Calculations on BiGaO3 in R3c with r2SCAN+rVV10 yield an E_f of -1.7 eV atom⁻¹.

Calculations on YSbSe3 in #160 with r2SCAN+D4 yield an E_f of -1.2 eV atom⁻¹.

Calculations on Mo2SbS2 in P21/m with DFT (PBEsol) yield an E_f of -0.6 eV atom⁻¹.

Calculations on Sc3AlN in #221 with r2SCAN+rVV10 yield an E_f of -1.2 eV atom⁻¹.

Calculations on Ca12Fe3Al4Zr8SbSi4O48 in #5 with r2SCAN+U yield an E_f of -3.3 eV atom⁻¹.

Calculations on Ti2NF2 in #164 with DFT (r2SCAN) yield an E_f of -2.7 eV atom⁻¹.

With DFT (r2SCAN), we obtain for Fe3Pd4 in #139 an E_f of -0.1 eV atom⁻¹.

With r2SCANh, we obtain for Cu8TiGe7O8N8 in #8 an E_f of -0.8 eV atom⁻¹.

Calculations on CrIr3 in Pm-3m with DFT (r2SCAN) yield an E_f of -0.3 eV atom⁻¹.

With DFT (PBEsol), we obtain for NbFeBe in #74 an E_f of -0.2 eV atom⁻¹.

Calculations on ThZnAsN in P4/nmm (no spin) with DFT (r2SCAN) yield an E_f of -1.3 eV atom⁻¹.

Calculations on rock-salt LaSe in Fm-3m with DFT (r2SCAN) yield an E_f of -2.3 eV atom⁻¹. Experimentally, it has a formation enthalpy of -405 kJ/mol (cubic, 298 K).

Calculations on Ga3O3(PO4) in R3m with hybrid DFT (HSE06) yield an E_f of -2.1 eV atom⁻¹.

With r2SCAN+D4, we obtain for PtTe in #166 an E_f of -0.4 eV atom⁻¹.

With r2SCAN+U, we obtain for Ba7SrCu24O32 in #69 an E_f of -1.4 eV atom⁻¹.

With DFT (r2SCAN), we obtain for Hf5Ir3 in #178 an E_f of -0.9 eV atom⁻¹.

Calculations on kermesite (Sb2OS2) in P-1 with r2SCAN+D4 yield an E_f of -0.7 eV atom⁻¹.

Calculations on Bi7FeGa16S32 in I4 with DFT (r2SCAN) yield an E_f of -0.7 eV atom⁻¹.

With DFT (r2SCAN), we obtain for LaRuSi2 in #11 an E_f of -0.9 eV atom⁻¹.

With r2SCAN+rVV10, we obtain for Pd8HfO(Se2O5)6(Se2O6)(SeO3) in #1 an E_f of -0.8 eV atom⁻¹.

With r2SCAN+U, we obtain for Ca2MnZrO6 in #14 an E_f of -3.1 eV atom⁻¹.

Calculations on K2C2O4 in #55 with r2SCAN+rVV10 yield an E_f of -1.7 eV atom⁻¹. In experiments on it, the formation enthalpy is -1347 kJ/mol (powder, 298.15 K, solution calorimetry).

Calculations on InGeO3 in P-31m with DFT (r2SCAN) yield an E_f of -1.7 eV atom⁻¹.

With r2SCAN+rVV10, we obtain for In3PSe2S in #8 an E_f of -0.5 eV atom⁻¹.

Calculations on Sn3O4 in P42/mbc with DFT (r2SCAN) yield an E_f of -1.6 eV atom⁻¹.

With DFT (r2SCAN), we obtain for Sr3Ga2O6 in #14 an E_f of -2.6 eV atom⁻¹.

Calculations on chalcopyrite MgSnAs2 in #122 with DFT (r2SCAN) yield an E_f of -0.4 eV atom⁻¹.

Calculations on Hf7W(P2O7)8 in P1 with DFT (r2SCAN) yield an E_f of -2.8 eV atom⁻¹.

Calculations on Ba8Bi5S in I-4 with r2SCAN+rVV10 yield an E_f of -1.3 eV atom⁻¹.

With r2SCAN+rVV10, we obtain for Al2GeI8 in #12 an E_f of -0.6 eV atom⁻¹.

Calculations on Ti2Zn2Al in #139 with DFT (r2SCAN) yield an E_f of -0.3 eV atom⁻¹.

Calculations on FeCu3Si8P12 in #1 with DFT (r2SCAN) yield an E_f of -0.2 eV atom⁻¹.